Calculated properties

With an optimally tuned hybrid with spin-orbit coupling, we obtain for zircon-type tantalum borate a calculated VBM–CBM gap of 5.93 eV. With r²SCAN, we obtain for Ba2ClInO3 (P4/nmm) a calculated VBM–CBM gap of 2.65 eV. With HSE06, we obtain for 2H-LiNbS2 a calculated VBM–CBM gap of 1.13 eV. Calculations on monoclinic barium disilicate with r²SCAN0 yield a calculated VBM–CBM gap of 7.67 eV. With DD-r²SCANH with spin-orbit coupling, we obtain for ilmenite-type magnesium metastannate (R-3) a calculated VBM–CBM gap of 5.93 eV. When MgSnO3 (phase not stated) is measured, the optical gap is 3.38 eV (film, direct allowed, spray-deposited from 1:1 Mg:Sn solution, annealed at 500 C, Tauc plot). Calculations on wurtz-stannite Cu2HgS4Si with r²SCAN yield a calculated VBM–CBM gap of 0.74 eV. Calculations on LaBiSb (Cmce) with r²SCAN+rVV10 yield a calculated VBM–CBM gap of 0.00 eV. With HSE06, we obtain for Bi2GeO5 (Cmc21) a calculated VBM–CBM gap of 3.75 eV. Experimentally, Bi2GeO5 (orthorhombic, Cmc21) has an optical gap of 3.35 eV (powder, nanostructure, from absorption edge near 370 nm, nanosheet microflowers, UV-vis diffuse reflectance). Calculations on AsCuIn2S2 (Cm) with r²SCAN+rVV10 yield a calculated VBM–CBM gap of 0.24 eV. Calculations on FO7U3 (Amm2) with r²SCAN+U yield a calculated VBM–CBM gap of 1.71 eV. With evGW0, we obtain for CaGeO5Zr (P-1) a calculated VBM–CBM gap of 6.76 eV. With HSE06, we obtain for AsIn4P3 (P-43m) a calculated VBM–CBM gap of 1.09 eV. Calculations on ClF2N3Sr6 (P-3m1) with HSE06 yield a calculated VBM–CBM gap of 2.65 eV. Calculations on CdIn2Se4 (I-42m) with r²SCAN+rVV10 yield a calculated VBM–CBM gap of 1.18 eV. In the lab, CdIn2Se4 (α) shows a band gap of 1.61 eV (83 K, indirect, unpolarized, photoconductivity). Calculations on As4Cd3GeK2 (Cm) with r²SCAN yield a calculated VBM–CBM gap of 0.00 eV. With DD-r²SCANH with spin-orbit coupling, we obtain for huntite-type yttrium gallium borate (R32) a calculated VBM–CBM gap of 8.45 eV. Calculations on chalcopyrite As2BeGe with G0W0 with spin-orbit coupling yield a calculated VBM–CBM gap of 1.43 eV. With r²SCANh, we obtain for GaLaTe2 (P21/m) a calculated VBM–CBM gap of 1.66 eV. Calculations on Bi7F11O5 (C2) with HSE06 yield a calculated VBM–CBM gap of 5.31 eV. As measured, it has a band gap of 4.05 eV (UV-vis diffuse reflectance). Calculations on InGaN2 (I-42d) with HSE06+D3 yield a calculated VBM–CBM gap of 1.64 eV. In experiments on In0.5Ga0.5N (alloy, wurtzite, P63mc), the band gap is 1.75 eV (film, 295 K, optical absorption). With G0W0 with spin-orbit coupling, we obtain for AgGaMg2S4 (Pmn21) a calculated VBM–CBM gap of 3.91 eV. Calculations on Bi5Nb3O15 (Pnc2) with HSE06+D3 yield a calculated VBM–CBM gap of 2.69 eV. With HSE06, we obtain for Ga2Se5 (C2/m) a calculated VBM–CBM gap of 1.76 eV. With HSE06, we obtain for HgMgS4Zn2 (I-4) a calculated VBM–CBM gap of 2.59 eV.